{"compound": "1T-HfS2", "space_group": "P-3m1", "system": "sheet, 1 layer", "method": "HSE06", "calculated direct gap Eg,dir [eV]": 3.017}
{"compound": "trigonal AgCuI2", "space_group": "P3m1", "system": "(11-20) surface, 10.8 Å film", "method": "HSE06", "calculated direct gap Eg,dir [eV]": 2.713}
{"compound": "monoclinic CdZnBr4", "space_group": "C2/m", "method": "HSE06@PBE", "calculated direct gap Eg,dir [eV]": 4.141}
{"compound": "CsRbI2", "system": "slab cut parallel to the (11-20) plane, about 11 Å thick ({110} on the underlying cubic axes), with Tl for the outermost Rb", "method": "HSE06", "calculated direct gap Eg,dir [eV]": 4.341}
{"compound": "GeC", "space_group": "P63/mmc", "system": "sheet, 4 layers", "method": "HSE06@PBE", "calculated direct gap Eg,dir [eV]": 1.278}
{"compound": "trigonal In2SeS", "space_group": "P-3m1", "system": "two-dimensional (2D) nanosheet, 1 layer", "method": "PBE0", "calculated direct gap Eg,dir [eV]": 3.327}
{"compound": "monoclinic W2S3Se", "space_group": "Cm", "system": "two-dimensional (2D) nanosheet, 1 layer", "method": "HSE06", "calculated direct gap Eg,dir [eV]": 2.438}
{"compound": "tetragonal germanium dioxide", "system": "(1 0 0) surface, 6.7 Å film", "lab value": "bulk GeO2 (rutile, P42/mnm): band gap = 4.68 eV", "method": "HSE06", "calculated direct gap Eg,dir [eV]": 3.935}
{"compound": "Ge3SSeTe", "space_group": "Cm", "system": "(010) surface, 10.0 Å film", "method": "PBEsol", "calculated direct gap Eg,dir [eV]": 0.688}
{"compound": "Sc4InN5", "space_group": "C2/m", "method": "HSEsol", "calculated direct gap Eg,dir [eV]": 2.329}
{"compound": "cubic lithium hydride", "space_group": "Fm-3m", "method": "HSE06", "calculated direct gap Eg,dir [eV]": 4.000}
{"compound": "monoclinic Ge2Si3", "space_group": "C2/m", "system": "(0 0 1) surface, 5.3 Å film, hydrogen-capped", "method": "PBE0@PBE", "calculated direct gap Eg,dir [eV]": 3.645}
{"compound": "β-GaAlO3", "space_group": "C2/m", "system": "(1 0 0) surface, 17.7 Å film", "lab value": "GaAlO3 (alloy, R-3c): band gap = 6.45 eV (film, XPS energy-loss onset)", "method": "HSE06@PBE", "calculated direct gap Eg,dir [eV]": 4.764}
{"compound": "orthorhombic silica", "space_group": "C2221", "lab value": "SiO2 (P42/mnm): optical gap = 8.75 eV (single crystal, 290 K, optical absorption threshold)", "method": "HSE06@PBE", "calculated direct gap Eg,dir [eV]": 7.543}
{"compound": "w-indium nitride", "system": "(11-20) surface, 3.5 Å film", "lab value": "bulk InN (P63mc): band gap = 0.68 eV (300 K, direct)", "method": "PBE+D4", "calculated direct gap Eg,dir [eV]": 1.303}
{"compound": "Al2NP", "space_group": "R3m", "system": "(11-20) surface, 6.9 Å film", "method": "PBEsol", "calculated direct gap Eg,dir [eV]": 1.332}
{"compound": "calcium fluoride", "system": "slab cut parallel to the (010) plane, about 7 Å thick", "method": "HSEsol", "calculated direct gap Eg,dir [eV]": 8.458}
{"compound": "tetragonal SnSSe", "space_group": "I41md", "system": "(1 1 0) surface, 10.6 Å film", "method": "PBEsol", "calculated direct gap Eg,dir [eV]": 0.517}
{"compound": "alpha-molybdenum trioxide", "space_group": "Pnma", "system": "two-dimensional (2D) nanosheet, 2 layers", "lab value": "MoO3 (orthorhombic alpha-MoO3, Pnma): smallest direct gap = 3.2 eV (nanostructure, diffuse reflectance spectroscopy)", "method": "PBE0@PBE", "calculated direct gap Eg,dir [eV]": 4.857}
{"compound": "trigonal Zn2SeTe", "space_group": "P3m1", "lab value": "ZnSe0.5Te0.5 (alloy, F-43m): band gap = 2.3 eV", "method": "LDA", "calculated direct gap Eg,dir [eV]": 0.434}
{"compound": "Na2HgO2", "space_group": "I4/mmm", "method": "PBE", "calculated direct gap Eg,dir [eV]": 1.904}
{"compound": "monoclinic Ag3In2BiO6", "space_group": "C2/m", "system": "(0 1 0) surface, 15.3 Å film", "method": "PBEsol0", "calculated direct gap Eg,dir [eV]": 3.382}
{"compound": "InAl2P3", "space_group": "Imm2", "method": "HSE06@PBE", "calculated direct gap Eg,dir [eV]": 2.365}
{"compound": "rhombohedral In2Al3As4Sb", "space_group": "R3m", "method": "LDA", "calculated direct gap Eg,dir [eV]": 0.259}
{"compound": "orthorhombic SiSn", "space_group": "Imm2", "method": "r2SCAN", "remark": "doubtful: the gap is so narrow that the bands may be crossed or inverted", "calculated direct gap Eg,dir [eV]": 0.372}
{"compound": "W2SSe3", "space_group": "C2/m", "method": "LDA", "calculated direct gap Eg,dir [eV]": 1.467}
{"compound": "TiO2", "space_group": "Pnma", "system": "(001) surface, 13.6 Å film", "lab value": "bulk TiO2 (anatase, I41/amd): smallest direct gap = 3.5 eV", "method": "LDA", "calculated direct gap Eg,dir [eV]": 2.489}
{"compound": "galena (lead sulfide)", "system": "(0 0 1) surface, 12.1 Å film", "lab value": "bulk PbS (rocksalt, Fm-3m): smallest direct gap = 0.41 eV (300 K)", "method": "PBEsol", "calculated direct gap Eg,dir [eV]": 1.241}
{"compound": "hexagonal MgZnNF", "space_group": "P-6m2", "system": "(11-20) surface, 5.3 Å film", "method": "HSEsol", "calculated direct gap Eg,dir [eV]": 2.581}
{"compound": "hexagonal boron arsenide", "space_group": "P63/mmc", "system": "two-dimensional (2D) nanosheet, 3 layers", "lab value": "bulk BAs (F-43m): smallest direct gap = 4.12 eV (298 K, ellipsometry)", "method": "HSEsol", "calculated direct gap Eg,dir [eV]": 0.380}
{"compound": "α-tin monoxide", "space_group": "P4/nmm", "system": "two-dimensional (2D) nanosheet, 3 layers", "lab value": "bulk SnO (P4/nmm): smallest direct gap = 2.27 eV", "method": "PBE+D3(BJ)", "calculated direct gap Eg,dir [eV]": 1.954}
{"compound": "cassiterite (tin dioxide)", "system": "(0 0 1) surface, 4.8 Å film", "lab value": "bulk SnO2 (tetragonal, P42/mnm): band gap = 3.6 eV", "method": "vdW-DF-cx", "calculated direct gap Eg,dir [eV]": 0.615}